* BiSb (space group R3m, no. 160), (11-20) surface, film 4.4 angstroms in thickness: WC (remark: doubtful) workfunction 4.4 eV
* CdZn₂O₃ (space group Cm, no. 8), manganese-on-zinc substitution (site 4 of 4), 8.33% Mn substitution: r²SCAN total spin magnetic moment of the cell 4.926 μ_B, highest spin magnetic moment among all atomic sites 4.351 μ_B
* ZrGeO₄ (space group Cmmm, no. 65): PBEsol εs 24
* ZrNiSi₂ (space group Pmn2₁, no. 31): PBEsol cell length a 3.848 Å, b-axis length 5.639 Å, c 5.173 Å, ρ 6.098 g/cm^3, nearest-neighbor distance averaged over all atoms 2.442 Å, minimum distance between any two atoms 2.343 Å
* MoPBr, two-dimensional crystal: r²SCAN (remark: doubtful) E_vac − E_CBM 3.2 eV
* Sn₃Ge₆Se₄S₂Te₃ (space group Cm, no. 8): PET-OMAD-S (machine-learned potential) shear sound speed (polycrystalline) 1.903 km s⁻¹, Debye characteristic temperature from elastic data 217.8 K
* LaRh₂B₂C (space group I4/mmm, no. 139), (100) surface, film 3.9 angstroms in thickness: PBEsol electronic density of states near the Fermi level (within about 0.2 eV) 0.413 states/eV per atom
* Nb3Cl8 (space group P-3m1), sheet, 3 layers: PBE+D3(BJ) electronic density of states near the Fermi level (within about 0.2 eV) 0.466 states/eV per atom
* NaAu₂ (space group Fd-3m, no. 227), silver-on-gold substitution, 1 of 16 replaced: LDA (remark: doubtful: it includes the strain energy of another functional's geometry) energy of substitution 0.3 eV
* Li4As3PSe8 (space group Cm): PET-OMat-S (machine-learned potential) volume per atom 22 A^3/atom
* HfZrGe₂O₈ (space group I-4, no. 82), neutral vacancy on the germanium sublattice (site 1 of 2), 24-atom cell, chemical potentials of the pure elements: SevenNet-0+D3(BJ) (machine-learned potential) energy of formation 11.5 eV
* ordered Cd₀.₅Zn₀.₅Cl₂, two-dimensional crystal: PBE VBM depth below vacuum 7.9 eV
* PbSe, two-dimensional crystal: revTPSS VBM depth below vacuum 4.5 eV
* SnSi3 (space group P-4m2): GFN1-xTB (tight binding) volume per atom 24 A^3/atom
* Ge₆Si (space group P1, no. 1), gallium-on-germanium substitution (site 1 of 12), 1 of 24 replaced: PBEsol cell length a 3.972 Å, b-axis length 6.921 Å, c 12.03 Å, average of the 4 shortest interatomic distances from the doping site 2.442 Å, relative change in volume per atom 0.141 %
* MgZn3O4 (space group P3m1), (11-20) surface, 6.5 Å film: PBEsol E_vac − E_CBM 4.2 eV
* AgCu₂Sn (space group Ama2, no. 40): PBE E_f 0.1 eV/atom
* PtAu (space group P-6m2), (11-20) surface, 4.2 Å film: PBEsol nearest-neighbor distance averaged over all atoms 2.646 Å, distance between the top and bottom atomic planes of the slab 2.800 Å, minimum distance between any two atoms 2.502 Å
* HfTi₂NbN₄ (space group P-1, no. 2), neutral titanium on the niobium site, 32-atom supercell: r²SCAN mean outward NN displacement Δr around the defect -0.064 Å, greatest distance moved by any host atom 0.070 Å
* ordered InCl₀.₅Br₀.₅ (space group Amm2, no. 38), two-dimensional crystal, 1 ML: GLLB-SC CBM effective mass 0.36 m₀
* LiCl (space group P3m1, no. 156), selenium-on-chlorine substitution, 1 of 18 replaced: PBE cell length a 3.965 Å, c 6.245 Å, average of the 4 shortest interatomic distances from the doping site 2.608 Å, relative change in volume per atom 1.648 %
* ordered In₀.₇₅Ga₀.₂₅P (space group P-43m, no. 215): mBJ calculated band gap 1.6 eV; vs measured: In0.75Ga0.25P (P63mc): band gap = 1.6 eV (nanostructure, 10 K, photoluminescence assigned to band-to-band emission)
* MgAl2H8 (space group P-3m1), sheet, 1 layer: r²SCAN VBM depth below vacuum 8.2 eV
* HfTiSi₂C₄ (space group P3m1, no. 156), (11-20) surface, film 8.1 angstroms in thickness: rev-vdW-DF2 E_vac − E_CBM 3.2 eV